Calculated properties

Q: What does LAK give for rock-salt AlP (Fm-3m)?
A: The V/N is 16.0 Å3/atom.

Task: estimate the GGA-PBEsol result for Sn4SiGe3 (P3m1) (-1.5% biaxial strain in the (0001) plane).
Answer: V/N 27.4 Å3/atom

Task: estimate the GGA-PBEsol result for cubic BaZrO3 (Pm-3m) (at 8 GPa, started as Pm-3m).
Answer: V/N 14.1 Å3/atom
In the lab, BaZrO3 (Pm-3m) at ambient pressure shows a volume of 14.73 Å³/atom (diffraction).

Q: What does r²SCAN give for hexagonal BiP (P-6m2, hexagonal)?
A: The V/N is 24.9 Å3/atom.

Task: estimate the PBE+D3(BJ) result for monoclinic ordered W0.5Mo0.5Te2 (P2_1/m, monoclinic).
Answer: V/N 24.5 Å3/atom

Task: estimate the GGA-PBE result for tetragonal ordered SnTe0.5S0.5 (P4/mmm, tetragonal).
Answer: V/N 29.6 Å3/atom

Task: estimate the SevenNet-0 (machine-learned potential) result for orthorhombic MoGeO4 (Cmmm, orthorhombic) (remark: doubtful: it relaxed to a cell whose proportions differ from the given one's by over 8%).
Answer: V/N 10.9 Å3/atom

Q: What does MACE-MPA-0 (machine-learned potential) give for trigonal ordered CuIn0.5Ga0.5O2 (P-3m1, trigonal) (pressure: 9 GPa)?
A: The V/N is 12.1 Å3/atom.

Q: What does PET-OMAD-S+D3(BJ) (machine-learned potential) give for SrTiO3 (P4/mbm) (-1.6% biaxial strain in the (110) plane)?
A: The V/N is 11.3 Å3/atom.
As measured, unstrained SrTiO3 (Pm-3m) has a volume of 11.85 Å³/atom (diffraction).

Task: estimate the PET-OMat-S (machine-learned potential) result for hexagonal Pt2Cu3La (P6/mmm, hexagonal) (+0.8% uniaxial strain parallel to [1-100]).
Answer: V/N 17.2 Å3/atom

Task: estimate the SevenNet-0 (machine-learned potential) result for tetragonal CrScO3 (P4mm, tetragonal) (pressure: 6 GPa).
Answer: V/N 11.2 Å3/atom

Task: estimate the PET-OMat-S (machine-learned potential) result for Ni4GeSi3 (Pm).
Answer: V/N 12.5 Å3/atom

Task: estimate the WC result for rhombohedral TiBaO3 (biaxial ε∥ = -1.5%, (0001) plane).
Answer: V/N 12.5 Å3/atom
In the lab, unstrained TiBaO3 (R3m) shows a volume of 12.83 Å³/atom (diffraction).

Q: What does PET-OMat-S (machine-learned potential) give for GaInBN3 (P3m1)?
A: The V/N is 11.1 Å3/atom.

Task: estimate the GGA-PBE result for tetragonal PdRb2Cl4 (P4/mmm, tetragonal).
Answer: V/N 34.3 Å3/atom

Q: What does PBE+D3(BJ) give for TaMoS2Se2 (P3m1)?
A: The V/N is 19.2 Å3/atom.